Calculated properties

crystal & symmetry & case & lab value & method & remark & result \\
\hline
YSc$_2$In$_2$N$_5$ & No. 160 & +0.75% uniaxial strain along [0001] & - & r2SCAN+rVV10 & - & calculated bandgap 1.54 eV \\
C$_4$H$_{12}$F$_4$O$_2$Se$_2$Sn$_2$ & No. 2 & at 1 GPa & - & rVV10 & - & hole effective mass m$_h$* harmonically averaged over directions 2.255 mₑ \\
Nb2SbO7F & Cmmm & +3% biaxial strain in the (001) plane, other dimensions held & - & SevenNet-l3i5 (machine-learned potential) & - & energy relative to the unstrained structure 32.05 meV atom⁻¹; avg. in-plane stress (+ = tension) 12.43 GPa \\
Ti$_2$WAl$_2$ & No. 12 & at 5 GPa & - & r²SCAN & - & lattice constant a 12.79 Å; lattice parameter b 4.422 Å; cell length c 2.784 Å; calculated density 7.181 g/cm3; nearest-neighbor distance averaged over all atoms 2.623 Å; minimum first-shell distance around Ti 2.662 Å \\
Au$_3$AlSbAs & No. 11 & - & - & r²SCAN & - & calculated bandgap 0.00 eV \\
Sc2GeTe & I-42d & - & - & r2SCANh & - & calculated bandgap 1.16 eV \\
Fe6AlGe & P-6m2 & spins ferromagnetic & - & PBEsol & without LO-TO splitting & maximum zone-center phonon frequency (no LO-TO splitting) 368 cm-1 \\
NiCu$_2$ & No. 164 & - & - & LDA & - & calculated bandgap 0.00 eV \\
V2Ni3 & Cmcm & - & - & AM05 & - & average DOS within approximately ±0.2 eV of the Fermi level 1.225 states/eV per atom; spin polarisation near the Fermi level -10.42 %; max. atomic spin moment m$_s$ 0.421 Bohr magnetons \\
Pd3Au & Cmmm & - & - & EAM (force field) & - & modulus of rigidity (Hill average) 41.12 GPa; polycrystalline Young's modulus (Hill) 114.7 GPa; VRH Poisson's ratio 0.395; longitudinal sound speed in the polycrystalline material 4.111 km s⁻¹; aggregate shear-wave velocity V$_S$ 1.712 km s⁻¹; θ$_D$ from elastic constants 232.4 K \\
NbPt$_4$S$_6$Se$_4$ & No. 156 & - & - & rev-vdW-DF2 & - & formation energy -0.53 eV atom⁻¹ \\
GeP$_2$ & No. 205 & - & - & r²SCAN & - & formation energy 0.07 eV atom⁻¹ \\
GaBN$_2$ & No. 156 & +2% biaxial strain in the (0001) plane, other dimensions held & - & PBEsol & - & calculated bandgap 3.27 eV \\
Ruddlesden–Popper Sr3Ti2O7 & I4/mmm & -4.5% biaxial strain in the (110) plane & - & rigid-ion Morse (force field) & - & energy relative to the unstrained structure 54.55 meV atom⁻¹; avg. in-plane stress (+ = tension) -15.93 GPa \\
Co4Ni4N & I4/mmm & +3.6% uniaxial strain along [001] & - & SevenNet-l3i5 (machine-learned potential) & - & volume per atom 10.5 A^3/atom \\
In4BNP4 & R3m & - & - & AM05 & - & calculated bandgap 0.00 eV \\
Ca2Ni3Ga & R-3m & - & - & LDA & - & calculated bandgap 0.00 eV \\
K$_2$Ti$_4$O$_9$ & No. 12 & -1.2% uniaxial strain along [010] & K2Ti4O9 (C2/m): a = 18.25, b = 3.79, c = 12.01 Å (on the paper's own axes) & HSE06 & - & lattice constant a 18.62 Å; lattice parameter b 3.720 Å; cell length c 12.05 Å; calculated density 3.440 g/cm3; nearest-neighbor distance averaged over all atoms 1.933 Å; minimum first-shell distance around K 2.684 Å \\
Hf$_4$TiMo & No. 38 & at 2 GPa & - & HSE06 & - & average DOS within approximately ±0.2 eV of the Fermi level 0.743 states/eV per atom \\
Ti$_4$CrN$_4$ & No. 87 & - & - & PBEsol+DMFT & - & calculated bandgap 0.00 eV \\
Hf$_3$NiO & No. 63 & - & - & PET-OMAD-S (machine-learned potential) & - & volume per atom 15.1 A^3/atom \\
PbHg$_2$ZnSe$_4$ & No. 160 & - & - & PET-OMAD-S (machine-learned potential) & without LO-TO splitting & maximum zone-center phonon frequency (no LO-TO splitting) 202 cm-1 \\
C$_{10}$H$_5$Cl$_2$NO$_2$ & No. 2 & - & - & GW (G₀W₀@r2SCAN) & - & calculated bandgap 5.16 eV \\
Y$_2$CBrCl & No. 8 & R3m order & - & HSE06+D3 & - & volume per atom 23.0 A^3/atom \\